Computed values

[TASK] TaNbMoP3 in Amm2, (010) surface, 9.8 Å film (remark: doubtful: the cells may differ in a second way, such as a distortion that only some of them made, so their differences needn't come from the stated change): work function = 3.83 eV
[DFT-HSE06] (101)-oriented Zr4CoAg surface in P4/mcc, 8.3 Å thick (remark: doubtful: the k-mesh, or the interpolation on it, may be too coarse): work function = 3.39 eV
[DFT-r2SCAN] IrSi in P21/c, (010) surface, 11.4 Å film: work function = 4.75 eV; vs experiment: IrSi (Pnma): work function 5.08 eV (photoemission in UHV)
[r2SCAN+rVV10] (110)-oriented NbRhCuIn surface in F-43m, 11.1 Å thick: work function = 4.51 eV
[DFT-r2SCAN] CuAl5 in P4/mmm, (101) surface, 10.9 Å film: work function = 4.21 eV
[DFT-r2SCAN] (100)-oriented HfTaGe surface in I4/mmm, 7.7 Å thick: work function = 4.26 eV
[DFT-PBEsol] (110)-oriented Y4ScAu5 surface in P4/mmm, 4.9 Å thick: work function = 3.40 eV
[DFT-HSE06] (110)-oriented Nb5W4 surface in I4/mmm, 13.7 Å thick: work function = 4.71 eV